Formula & Symmetry & System & Functional & Remark & Result & expt. \\
\hline
PbCr2O6 & P-31m & - & DFT-PBEsol & - & elastic stiffness coefficient c$_{13}$ 49.31 GPa; elastic stiffness coefficient c$_{33}$ 87.40 GPa; elastic stiffness coefficient c$_{44}$ 44.17 GPa; max. atomic spin moment m$_s$ 1.080 Bohr magnetons; Poisson's ratio (Voigt–Reuss–Hill average) 0.287; v$_L$ (polycrystal) 4.997 km s⁻¹ & - \\
tetragonal VMnIn & I4mm & - & DFT-HSE06 & - & elastic-constant Debye temperature T$_D$ 471.1 K & - \\
MgCdZn3O5 & Imm2 & - & DFT-PBEsol & - & cell volume per atom 12.6 Å^3/atom & - \\
triclinic MgZnCdSe$_2$Te & P1 & - & DFT-PBEsol & - & bulk elastic modulus 49 GPa & - \\
hexagonal BaCdGe & P6$_3$/mmc & on the lattice of BaAuGe & DFT (LDA) & - & N(E) within ~0.2 eV of E$_F$ 0.355 states/eV per atom & - \\
monoclinic Rb$_2$BaThS$_4$ & P2/m & - & HISS & - & calculated E$_g$ (direct) 3.524 eV & - \\
rhombohedral RbAuF$_6$ & R$\bar{3}$ & - & vdW-DF-C09 & - & elastic-constant Debye temperature T$_D$ 228.7 K & - \\
tetragonal LuLi$_5$F$_8$ & I$\bar{4}$m2 & - & DFT-r2SCAN & - & E$_f$ -3.47 eV per atom & - \\
Cs2LiInCl6 & P-3m1 & +1.5% uniaxial strain along [1-100], other dimensions held & PET-OMat-S (machine-learned potential) & without LO-TO splitting & highest-frequency Γ mode without LO–TO splitting 308 cm^-1 & unstrained Cs2LiInCl6 (R-3m): highest zone-centre phonon = 321 cm⁻¹ (powder, Raman) \\
rhombohedral MgLaPdAg & R3m & - & TM & - & N(E) within ~0.2 eV of E$_F$ 0.598 states/eV per atom; average Fermi velocity 5.018 10⁵ m/s & - \\
TiMo2Al2 & P4/mbm & - & SCAN & - & N(E) within ~0.2 eV of E$_F$ 0.297 states/eV per atom & - \\
orthorhombic VMoP$_2$ & Imm2 & - & DFT-HSE06 & - & N(E) within ~0.2 eV of E$_F$ 0.403 states/eV per atom; average Fermi velocity 4.747 10⁵ m/s & - \\
rhombohedral ZnCrF$_6$ & R$\bar{3}$ & - & DFT-r2SCAN & - & softest optical mode frequency at q = 0 (negative if unstable) 125.2 cm^-1 & - \\
CoCuAl2 & Fm-3m & - & WC & - & cell volume per atom 12.0 Å^3/atom & - \\
SnPtS2Se2 & P-3m1 & +2% biaxial strain in the (0001) plane & HSE06+D3(BJ) & - & calculated E$_g$ (direct) 1.288 eV; E$_{strained}$ − E$_{unstrained}$ 8.536 meV atom⁻¹; direction-averaged in-plane stress σ$_{ip}$ (positive for tension) 3.252 GPa & - \\
tetragonal BaLa$_2$Ag$_3$ & P4/mmm & - & DFT-HSE06 & - & E$_f$ -0.25 eV per atom & - \\
SrPtAs & Fdd2 & - & mBEEF & - & cell volume per atom 23.1 Å^3/atom & - \\
monoclinic AuPb & P2$_1$/m & - & PET-OMat-S (machine-learned potential) & - & G$_H$ 13.50 GPa; Hill Young's modulus E$_H$ 37.70 GPa; Poisson's ratio (Voigt–Reuss–Hill average) 0.396; v$_L$ (polycrystal) 2.418 km s⁻¹; transverse wave speed c$_T$ in a polycrystalline solid 1.004 km s⁻¹; elastic-constant Debye temperature T$_D$ 115.6 K & - \\
tetragonal Ba$_3$Lu$_2$S$_6$ & I4/mmm & - & PET-OMat-S (machine-learned potential) & - & cell volume per atom 29.8 Å^3/atom & - \\
rhombohedral Ga$_2$Al$_5$As$_2$Sb$_5$ & R3m & - & DFT-PBEsol & - & elastic-constant Debye temperature T$_D$ 292.8 K & - \\
monoclinic NaInAs$_2$O$_7$ & C2 & - & r2SCAN+D3(BJ) & - & electron effective mass 0.36 mₑ & - \\
orthorhombic PbSi$_7$ & Cmm2 & - & GFN1-xTB (tight binding) & - & calculated bandgap 0.00 eV & - \\
Cs2RbRhF6 & R-3 & +1.5% shear strain between [11-20] and [0001] & DFT-r2SCAN & doubtful: this method may have relaxed the cell to another structure than the given one & softest optical mode frequency at q = 0 (negative if unstable) 24.06 cm^-1; orientationally averaged electronic relative permittivity ε$_r$,∞ 2.410 & - \\
tetragonal mercury telluride & P4$_2$/mnm & +1% biaxial strain in the (001) plane & DFT (LDA) & - & E$_{strained}$ − E$_{unstrained}$ 0.932 meV atom⁻¹; direction-averaged in-plane stress σ$_{ip}$ (positive for tension) 0.464 GPa & - \\